DFT results

Mg<sub>3</sub>CoO<sub>4</sub> [Cmmm] / AM05 / largest atomic spin magnetic moment: 2.529 μB
VTiNbS<sub>6</sub> [Cm] / rev-vdW-DF2 / crystal density: 3.860 g/cm³ / nearest-neighbor distance averaged over all atoms: 2.410 Å / cell parameter a: 17.01 Å / lattice parameter b: 3.277 Å / lattice parameter c: 6.225 Å / interaxial angle β in the conventional cell: 107.8 degrees
Y6Au4AlGa [Cmmm] / DFT-PBEsol / calculated energy band gap: 0.00 eV
LaAg<sub>5</sub> [F-43m] / BEEF-vdW / near-Fermi-level density of states (DOS, window half-width ≈ 0.2 eV): 0.647 states/eV per atom
NiAgCu2 [P2/m] / hybrid DFT (HSE06) (remark: doubtful: it includes the strain energy of another functional's geometry) / formation energy: 0.19 eV atom⁻¹
Ru<sub>3</sub>CoCu<sub>6</sub>Al<sub>2</sub> [Cm], +4.5% uniaxial strain parallel to [010] / hybrid DFT (HSE06) / near-Fermi-level density of states (DOS, window half-width ≈ 0.4 eV): 0.349 states/eV per atom / spin polarization ratio near the Fermi energy: -18.76 % / largest atomic spin magnetic moment: 2.238 μB
Sr<sub>2</sub>Zn<sub>3</sub>Al<sub>5</sub> [P-4m2], -3% isotropic strain within the (110) plane / DFT-PBEsol / V/N: 19.8 Å³ per atom
Hf<sub>2</sub>ZrCr<sub>3</sub>N<sub>6</sub> [P-62m] / PBEsol+DMFT / maximum long-time d-shell magnetic moment in the paramagnetic phase: 0.576 μB / largest instantaneous d-shell magnetic moment: 1.984 μB / quasiparticle mass enhancement factor m*/m<sub>b</sub>: 1.507
Hf<sub>6</sub>CuAuAl<sub>4</sub> [I4/mmm] / r2SCAN+rVV10 / V/N: 18.1 Å³ per atom
ordered Sn<sub>0.5</sub>Si<sub>0.5</sub>O<sub>2</sub> [F-43m] / hybrid DFT (HSE06) (remark: without LO-TO splitting) / highest-frequency Γ mode without LO–TO splitting: 1118 cm^-1
SrTiPb<sub>2</sub>O<sub>6</sub> [P4mm] / MACE-MPA-0 (machine-learned potential) (remark: doubtful: it relaxed to a cell whose proportions differ from the given one's by over 8%; without LO-TO splitting) / highest-frequency Γ mode without LO–TO splitting: 819 cm^-1
CaTaNbIr3 [I4/mmm] / hybrid DFT (HSE06) / near-Fermi-level density of states (DOS, window half-width ≈ 0.4 eV): 0.566 states/eV per atom
γ-MgH<sub>2</sub> [Pbcn] / PET-OMat-S (machine-learned potential) / K<sub>0</sub>: 47 GPa [experiment: bulk modulus = 44 GPa (295 K)]
PtPd<sub>5</sub> [C2/m] / MACE-MPA-0 (machine-learned potential) / K<sub>0</sub>: 163 GPa
Rb<sub>2</sub>K<sub>2</sub>MgBi<sub>2</sub> [R-3m] / B3LYP / calculated energy band gap: 1.11 eV
SrCaAl<sub>2</sub>O<sub>5</sub> [Cm] / DFT-PBEsol / median energy of optical transitions: 9.944 eV
ordered Ga<sub>0.625</sub>Al<sub>0.375</sub>Sb [Amm2] / optPBE-vdW (remark: doubtful: it includes the strain energy of another functional's geometry) / formation energy: -0.18 eV atom⁻¹
ordered BCl<sub>1.5</sub>I<sub>1.5</sub> [P-6] / r2SCAN+D3(BJ) (remark: doubtful) / hole effective mass (harmonic mean over directions): 1.819 m0
HgGeO3 [R-3c] / r2SCAN+D3(BJ) / m<sub>e</sub>*: 0.13 m0
Cd<sub>3</sub>CaO<sub>4</sub> [Cmmm] / DFT-PBEsol / V/N: 13.1 Å³ per atom
Hf2MnCo3 [R-3m], -0.5% biaxial strain in the (0001) plane / DFT-PBEsol / V/N: 13.1 Å³ per atom
LiNbO3-type ZnSnO<sub>3</sub> [R3c], +3.6% uniaxial strain parallel to [1-100] / PET-OMat-S (machine-learned potential) / V/N: 11.9 Å³ per atom
HfTiZr<sub>2</sub>Pt<sub>2</sub>Si<sub>6</sub> [Cm] / SevenNet-l3i5 (machine-learned potential) (remark: without LO-TO splitting) / highest-frequency Γ mode without LO–TO splitting: 408 cm^-1
Ni<sub>4</sub>Ag<sub>3</sub> [I4/mmm] / WC / near-Fermi-level density of states (DOS, window half-width ≈ 0.2 eV): 1.244 states/eV per atom / spin polarization ratio near the Fermi energy: -70.76 % / largest atomic spin magnetic moment: 0.542 μB